First-principles data

HISS+SOC gives the (010) facet of CsBr3 (Pnma, No. 62) (t_film = 13.1 Å) a computed smallest direct gap of 3.730 eV.
MS-B86bl gives Sr2Ga6Al7Si (P1) (far pair) a density of states within about 0.4 eV of the Fermi level of 0.278 states/eV per atom.
DFT (r2SCAN) gives the (001) facet of VTi2Ge6 (C222, No. 21) (t_film = 13.4 Å) a work function of 3.95 eV.
hybrid DFT (HSE06) gives a P dopant on a Si site in Sc2SiTe (R-3m, No. 166) (1 out of 7) a density of states within about 0.4 eV of the Fermi level of 0.150 states/eV per atom.
DFT (r2SCAN) predicts that Al6Pd4NbHf5 (Amm2, No. 38) (remark: doubtful: the cell and its end members may not have kept one structure) has an energy of mixing from Hf3Pd2Al3 and Nb3Pd2Al3 in the P-62m structure of 5.198 meV/atom.
DFT (PBEsol) predicts that B2NP (P-4m2) has a transverse speed of sound in a polycrystal of 8.062 km/s and an elastic Debye temperature of 1291 K.
DFT (PBEsol) gives an Ag dopant on a Ru site in Ru2MoTi3 (P4/mmm, No. 123) (1 out of 8) a density of states within about 0.4 eV of the Fermi level of 0.688 states/eV per atom.
As measured, ZnSiP2 (chalcopyrite, I-42d) has a band gap of 2.1 eV (earlier experiments on single crystals). vdW-DF-cx predicts that Se substituting for Si in chalcopyrite ZnSiP2 (I-42d) (1 in 8) has a computed widest gap near the Fermi level of 0.359 eV and a computed gap between filled and empty levels of 0.359 eV.
DFT (PBEsol) gives a neutral Ti-site vacancy (next to 5 C and 1 N) in NbTi2C2N (I4mm, No. 107) (30 atoms per supercell, pure elements as reference) a formation energy of 6.48 eV.
DFT (PBEsol) gives CoLa2Ba (R3m, No. 160) a lattice constant a of 4.057 Å, a lattice constant c of 29.14 Å, a density of 5.687 g/cm³, a mean distance to the nearest neighbour of 3.065 Å and a shortest distance between two atoms of 2.727 Å.
DFT (r2SCAN) gives a neutral Se-on-Te antisite defect (site 5 of 5) in a sheet of Ga4In2Te5Se (periodic cell with 36 atoms) a computed widest gap near the Fermi level of 1.817 eV and a computed gap between filled and empty levels of 1.817 eV.
DFT (PBEsol) gives ordered Sn0.2Ge0.8S0.6Te0.4 (R3m, No. 160) a volume of 22.9 Å³/atom.
DFT (PBEsol) gives Ta substituting for Zr (site 4 of 6) in Zr10IrSb5 (C2) (1 in 20) a substitution energy of 1.26 eV.
DFT (r2SCAN) predicts that the (001) surface of CsF2 (I4/mmm) (17.8 Å film) has a work function of 7.17 eV.
DFT (r2SCAN) predicts that the (100) surface of LaRh2P2 (P4/nmm) (12.5 Å film) has a work function of 3.87 eV.
MACE-MPA-0 (machine-learned potential) predicts that the (11-20) facet of AuSrAs (P-6m2, No. 187) (t_film = 6.6 Å) has a surface energy of 0.70 J/m2.
DFT (r2SCAN) gives Al3CuY3Ge2 (P-62m, No. 189) a density of states within about 0.2 eV of the Fermi level of 0.421 states/eV per atom.
DFT (r2SCAN) predicts that a (100)-oriented film of AgKF5 (thickness: approx. 13 Å, indexing: ordered cell, substitution: Br for outermost F) has a work function of 7.62 eV.
hybrid DFT (HSE06) gives the (11-20) facet of Ni2ZrLaGe2 (P-3m1, No. 164) (t_film = 6.3 Å) a computed band gap of 0.00 eV.
DFT (PBEsol) gives CoCr8 (I4/mmm, No. 139) a density of states within about 0.4 eV of the Fermi level of 1.042 states/eV per atom, a spin polarisation near the Fermi level of 7.44 % and a largest spin moment on one atom of 1.279 μB.
DFT (LDA) gives the (100) facet of ordered Mg0.4Zn0.6S (Imm2, No. 44) (t_film = 7.7 Å) a computed band gap of 2.59 eV.
HSE03 gives the (010) facet of AlAuS2 (P2/c, No. 13) (t_film = 14.1 Å) a computed smallest direct gap of 2.178 eV.
MS0 predicts that Pt substituting for Zn in zinc-blende ZnS (F-43m) (1 in 16) has a net spin moment of the cell of 2 μB and a largest spin moment on one atom of 0.912 μB.
hybrid DFT (HSE06) gives a neutral C-site vacancy in NiC2O4 (P21/c, No. 14) (periodic cell with 28 atoms) (remark: not the ground state) a computed widest gap near the Fermi level of 4.093 eV, a computed gap between filled and empty levels of 4.093 eV, a net spin moment of the cell of 8 μB and a largest spin moment on one atom of 1.762 μB.
DFT (r2SCAN) gives a Zn dopant on a Hg site in HgCd2S3 (Cc, No. 9) (1 out of 6) a lattice constant a of 7.180 Å, a lattice constant b of 12.43 Å, a lattice constant c of 7.187 Å, a mean distance from the doped site to its 4 nearest neighbours of 2.362 Å and a change in volume per atom of -1.570 %.
DFT (PBEsol) gives a Ge dopant on a Te site in NiAs-type MgTe (4.17% Ge substitution) a net spin moment of the cell of 2 μB and a largest spin moment on one atom of 0.634 μB.
hybrid DFT (HSE06) predicts that a (010)-oriented film of SnCuAuAg (thickness: approx. 9 Å, indexing: ordered cell, substitution: In for outermost Ag) has a density of states within about 0.2 eV of the Fermi level of 0.327 states/eV per atom.
DFT (r2SCAN) gives the (10-10) facet of Co5Fe (P-3m1, No. 164) (t_film = 13.6 Å) (remark: doubtful: it includes the strain energy of another functional's geometry) a surface energy of 3.69 J/m2.
DFT (r2SCAN) predicts that a sheet of La2SeSTe4 (Amm2) (2 layers) has a computed band gap of 0.00 eV.
MACE-MPA-0 (machine-learned potential) predicts that ordered Mg0.5Cd0.25Zn0.25Se (Cm, No. 8) has a shear modulus (Hill average) of 17.44 GPa, a Young's modulus (Hill average) of 46.43 GPa, a Poisson's ratio (Hill average) of 0.331, a longitudinal speed of sound in a polycrystal of 4.071 km/s, a transverse speed of sound in a polycrystal of 2.047 km/s and an elastic Debye temperature of 227.7 K.
DFT (PBEsol) gives the (100) facet of SnCdO3 (Pnma, No. 62) (t_film = 11.2 Å) an ionization potential of 6.47 eV.
r2SCAN+SOC predicts that ZnCo4 (I4/m, No. 87) has a magnetic moment of 1.38 μB/atom.